First-principles data

compound, symmetry, case, functional, remark, largest spin moment on one atom [μB], experiment
tetragonal Cs₂MnH₅F, I4mm, -, DFT (PBE), -, 3.315, -
FeRu₃, -, "(0001) slab, approximately 8 Å thick, with Pd on the outermost Fe sites", DFT (PBEsol), doubtful, 0.324, -
rhombohedral Ta₂VMoO₆, R3, -, DFT (PBEsol), -, 1.380, -
rhombohedral TiBiRu₂O₆, R3, -, r2SCAN meta-GGA, -, 0.550, -
rhombohedral ordered Ge₁.₅Si₁.₅N₄, R3, "neutral Si-site vacancy, periodic cell with 28 atoms", DFT (PBE), doubtful, 0.493, -
AuBe5-type ZrNi₅, -, -, DFT (PBE), -, 0.277, -
hexagonal VMoS₂Te₂, P6̄m2, -, r2SCAN meta-GGA, -, 1.255, -
monoclinic MnSbSe₂I, C2/m, -, DFT (PBEsol), -, 4.248, -
rhombohedral chromium(III) fluoride (CrF₃), R3̄c, -, r2SCAN meta-GGA, -, 2.858, "ordered moment = 3 μB (rhombohedral VF3 type, for Cr, neutron diffraction)"
rhombohedral iron(III) bromide (FeBr₃), R3̄, at a (0001) biaxial strain of -2.4%, rVV10, -, 3.586, "unstrained FeBr3 (R-3): ordered moment = 4.9 μB (single crystal, for Fe, 4.8 K, single-crystal neutron diffraction)"
FeCo2, P-3m1, "(11-20) surface, 3.7 Å film", DFT (PBEsol), -, 2.858, -
hexagonal Ta₄MnS₈, P6₃/mmc, -, DFT (PBE), -, 3.768, "Mn0.25TaS2 (alloy): ordered moment = 4.2 μB (for Mn, 4.2 K)"
monoclinic ordered Ge₀.₅Si₀.₅O₂, C2, "N-for-O substitution (site 2 of 5), on 1 of 24 sublattice sites", DFT (PBEsol), doubtful, 0.505, -
monoclinic BaScO₂I, C2/c, "Se-for-I substitution, on 1 of 6 sublattice sites", DFT (PBEsol), doubtful, 0.649, -
trigonal ordered Hf₀.₅Ti₀.₅S₂, P3̄m1, "neutral Hf self-interstitial, periodic cell with 24 atoms", DFT-LDA, -, 0.001, -
Al2PAs, P3m1, "neutral Al vacancy (next to 1 As and 3 P), 36-atom cell", DFT (PBE), -, 0.151, -